orthorhombic SbAl₄PAs₄ [#44] by PBEsol → volume per atom 24 Å^3/atom
hexagonal Ba₂AgNiSb₂ [#187] by PBEsol (remark: without LO-TO splitting) → highest Γ-point phonon frequency 192 1/cm
trigonal ZrP₂O₆F₂ [#164] by rev-vdW-DF2 → B_0 38 GPa
monoclinic In₄SnSb₂Se [#5] by HSE06 (remark: doubtful: it includes the strain energy of another functional's geometry) → energy difference ΔE with respect to the I4̄2m ordered configuration 8.534 meV atom⁻¹
hexagonal lanthanum oxysulphide [#164], -3% axial strain in the [11̄00] direction by CHGNet 0.3.0 (machine-learned potential) → volume per atom 20 Å^3/atom [experiment: unstrained La2O2S (P-3m1): volume 19.70 Å³/atom (diffraction)]
trigonal BaSrIrZn₆ [#156] by HSE06 → formation energy from the elements -0.2 eV per atom
tetragonal CsRbCu₂F₆ [#97], at 4 GPa by HSE06 → calculated VBM–CBM gap 0.0 eV
rhombohedral TiAg [#166] by PET-OMat-S (machine-learned potential) → Debye temperature from elastic wave velocities 258.9 K
rhombohedral YCuO₃ [#167], biaxially strained by -0.8% in the (0001) plane by SevenNet-l3i5 (machine-learned potential) → elastic strain energy 1.337 meV atom⁻¹, avg. in-plane stress (+ = tension) -2.454 GPa
MnRhCoGe [F-43m], +2% uniaxial strain along [111] by r2SCAN → uniaxial tensile stress (negative in compression) 4.945 GPa
cubic Pb₂GaNbO₆ [#225] by MS2 (remark: doubtful) → electron effective mass m* 0.26 mₑ
trigonal AgSnSb [#156] by PET-OMAD-S (machine-learned potential) → formation energy from the elements 0.1 eV per atom
SrB2PbO6 [R-3] by CAM-B3LYP → calculated min. direct gap 7.374 eV
trigonal WV₂S₂Se₄ [#156] by r2SCAN+D3(BJ) → formation energy from the elements -0.9 eV per atom
tetragonal Na₂CaBr₄ [#139] by HSE06 → calculated VBM–CBM gap 4.3 eV
cubic palladium monosilicide [#216] by PET-OMat-S (machine-learned potential) → ΔE relative to Pnma 471.2 meV atom⁻¹